{"formula": "monoclinic TaNi3", "sg": "P2_1/m, #11", "xc": "BEEF-vdW", "ΔHf [eV/atom]": -0.3}
{"formula": "CsGdHgSe3", "sg": "Cmcm", "xc": "AM05", "ΔHf [eV/atom]": -1.3}
{"formula": "Zr3Al", "sg": "Pm-3m", "xc": "revTPSS", "ΔHf [eV/atom]": -0.3}
{"formula": "CsCl-type ScCu", "xc": "r²SCAN+D4", "ΔHf [eV/atom]": -0.3}
{"formula": "triclinic silver dimolybdate", "xc": "r²SCANh", "ΔHf [eV/atom]": -1.6}
{"formula": "cubic GdAs (gadolinium arsenide)", "sg": "Fm-3m, #225", "experiment": "formation enthalpy = -74.4 kcal/mol, or -1.61 eV/atom (NaCl structure)", "xc": "rev-vdW-DF2", "ΔHf [eV/atom]": -1.6}
{"formula": "mixed-valence perovskite CsAuI3", "xc": "r2SCAN", "ΔHf [eV/atom]": -0.8}
{"formula": "hexagonal Sc5Pb3", "sg": "P6_3/mcm, #193", "experiment": "formation enthalpy = -490.4 kJ/mol (high-temperature direct synthesis calorimetry)", "xc": "BEEF-vdW", "ΔHf [eV/atom]": -0.4}
{"formula": "tetragonal NaAlGe", "sg": "P4/nmm, #129", "xc": "revTPSS", "ΔHf [eV/atom]": -0.2}
{"formula": "RuIn3", "sg": "P42/mnm", "xc": "r2SCAN", "ΔHf [eV/atom]": -0.2}
{"formula": "inverse Heusler Fe2CoGa", "xc": "r²SCANh", "ΔHf [eV/atom]": -0.1}
{"formula": "orthorhombic MgCr2O4 (magnesium chromite)", "sg": "Cmcm, #63", "experiment": "MgCr2O4 (Fd-3m): formation enthalpy = -426.3 kcal/mol (298 K)", "xc": "r²SCAN+D3", "ΔHf [eV/atom]": -2.6}
{"formula": "cubic Ba2EuSbO6", "sg": "Fm-3m, #225", "xc": "r²SCAN+D4", "ΔHf [eV/atom]": -2.8}
{"formula": "orthorhombic lanthanum gallate", "xc": "HSE06", "ΔHf [eV/atom]": -2.8}
{"formula": "ulexite (NaCaB5O6(OH)6·5H2O)", "xc": "MS2", "ΔHf [eV/atom]": -1.6}
{"formula": "cubic Tl3TaS4", "sg": "I-43m, #217", "xc": "r²SCAN-L", "ΔHf [eV/atom]": -0.8}